{"compound": "CsC2N2Br", "space_group": "#166", "method": "PBEsol", "volume [Å³/atom]": 33}
{"compound": "powellite (MoCaO4)", "system": "+2% [001] uniaxial strain", "method": "MACE-MPA-0 (machine-learned potential)", "volume [Å³/atom]": 14, "measured": "unstrained MoCaO4 (I41/a): volume 12.98 Å³/atom (diffraction)"}
{"compound": "ordered MoS0.5Se1.5", "space_group": "#12", "method": "rVV10", "volume [Å³/atom]": 21}
{"compound": "InNb3", "space_group": "#123", "method": "PET-OMat-S (machine-learned potential)", "volume [Å³/atom]": 19, "measured": "InNb3 (Pm-3n): volume 18.64 Å³/atom (diffraction)"}
{"compound": "Pd3W", "space_group": "#139", "system": "under 5 GPa", "method": "EAM (force field)", "volume [Å³/atom]": 15}
{"compound": "RhNaRb2I4Br2", "space_group": "#12", "system": "under 1 GPa", "method": "r2SCAN", "volume [Å³/atom]": 35}
{"compound": "ZnBa2SeO6", "space_group": "#225", "system": "+2.4% isotropic strain within the (001) plane", "method": "r2SCAN+D3(BJ)", "volume [Å³/atom]": 13}
{"compound": "P", "space_group": "R-3m", "system": "at 2 GPa", "method": "HSE06+D3", "volume [Å³/atom]": 22, "measured": "P (Cmce) at ambient pressure: volume 19.03 Å³/atom (293 K, diffraction)"}
{"compound": "Cu3AsS4", "space_group": "#215", "system": "+2.4% isotropic strain within the (001) plane", "method": "r2SCAN", "volume [Å³/atom]": 18, "measured": "unstrained Cu3AsS4 (Pmn21): volume 18.37 Å³/atom (diffraction)"}
{"compound": "ordered Sc0.5In0.25Ga0.25N", "space_group": "#160", "method": "PBEsol", "volume [Å³/atom]": 11}
{"compound": "Sr4NaB3N6", "space_group": "#229", "method": "PBEsol", "volume [Å³/atom]": 15, "measured": "volume 15.48 Å³/atom (diffraction)"}
{"compound": "open-framework Si (Si24)", "space_group": "#63", "method": "PBEsol", "volume [Å³/atom]": 22, "measured": "Si (Fd-3m): volume 20.02 Å³/atom (diffraction)"}